Simulation summary

| crystal | space group | system | method | remark | result | experiment |
|---|---|---|---|---|---|---|
| delafossite CuLaO₂ | R-3m | - | HSE12 | - | calculated max. energy gap near EF 4.244 eV; calculated energy gap between occupied and unoccupied states 4.244 eV | - |
| calcium metagermanate perovskite | Pnma | - | optB86b-vdW | - | calculated max. energy gap near EF 2.377 eV; calculated energy gap between occupied and unoccupied states 2.377 eV | - |
| In2Te3 | P1 | Al substituting for In (4-fold site), 1 in 14 | DD-RSH-CAM | doubtful: the cells may differ in a second way, such as a distortion that only some of them made, so their differences needn't come from the stated change | calculated max. energy gap near EF 1.057 eV; calculated energy gap between occupied and unoccupied states 1.057 eV | undoped In2Te3 (sphalerite, F-43m): band gap 1.04 eV |
| Zn₅MgSeTe₅ | P1 | Zn-site Ga (site 1 of 5), site fraction 1/10 | HSE06 | - | calculated max. energy gap near EF 1.290 eV; calculated energy gap between occupied and unoccupied states 0.000 eV | - |
| HgSnS₂ | P3m1 | S-site Bi (site 1 of 2), site fraction 1/18 | r2SCANh | - | calculated max. energy gap near EF 0.716 eV; max. atomic spin moment ms 0.142 μB | - |
| skippenite (Bi₂Se₂Te) | - | Te-site Cl, x_Cl = 25% | LDA | - | calculated max. energy gap near EF 0.302 eV; calculated energy gap between occupied and unoccupied states 0.000 eV | undoped Bi2Se2Te (alloy, R-3m): band gap 0.25 eV (ARPES at 10-80 K) |
| PdCs₂SeTe | Cm | Te-site As, site fraction 1/7 | HSE06 | - | calculated max. energy gap near EF 0.923 eV; calculated energy gap between occupied and unoccupied states 0.923 eV; total spin moment per cell 1 μB; max. atomic spin moment ms 0.358 μB | - |
| Ag2SnTe3 | Cc | - | Hartree-Fock | doubtful | calculated max. energy gap near EF 6.212 eV; calculated energy gap between occupied and unoccupied states 6.212 eV | Ag2SnTe3 (phase not stated): band gap 0.08 eV (thermal gap, transport) |
| Zn₈SSeTe₆ | Pmm2 | neutral missing Te atom (site 1 of 3), 32-atom host supercell | DD-r2SCANH | - | calculated max. energy gap near EF 2.331 eV; calculated energy gap between occupied and unoccupied states 2.331 eV | - |
| PdFr₂Se₂ | Immm | neutral Se self-interstitial, 40-atom host supercell | EV93 | - | calculated max. energy gap near EF 1.030 eV; calculated energy gap between occupied and unoccupied states 1.030 eV | - |
| AlGaO₃ | Cm | O-site N (site 1 of 9), site fraction 1/27 | HSE06 | - | calculated max. energy gap near EF 3.380 eV; calculated energy gap between occupied and unoccupied states 3.380 eV; total spin moment per cell 1 μB; max. atomic spin moment ms 0.654 μB | AlGaO3 (alloy, R-3c): band gap 6.45 eV (film, XPS energy-loss onset) |
| Cd₂Mg₂SeTe₃ | C2 | - | DD-r2SCANH | - | calculated max. energy gap near EF 2.531 eV; calculated energy gap between occupied and unoccupied states 2.531 eV | - |
| Zn₃Hg₂CdSe₆ | Pmm2 | neutral missing Se atom (site 3 of 6), 24-atom host supercell | r2SCAN | - | calculated max. energy gap near EF 1.190 eV; calculated energy gap between occupied and unoccupied states 1.190 eV | - |
| RhSi₃As₂ | P1 | Rh-site Ir (site 1 of 2), site fraction 1/6 | HSE06 | - | calculated max. energy gap near EF 1.001 eV; calculated energy gap between occupied and unoccupied states 1.001 eV | - |
| Na₂SO₃ (sodium sulfite) | P-3 | neutral missing Na atom (site 1 of 3), 36-atom host supercell | HSE06 | - | calculated max. energy gap near EF 6.048 eV; calculated energy gap between occupied and unoccupied states 0.000 eV; total spin moment per cell 1 μB; max. atomic spin moment ms 0.037 μB | - |
| Ni₄TiZr₂Sb₄ | I-42m | Sb-site Bi (site 1 of 2), site fraction 1/12 | SOGGA11-X | - | calculated max. energy gap near EF 1.789 eV; calculated energy gap between occupied and unoccupied states 1.789 eV | - |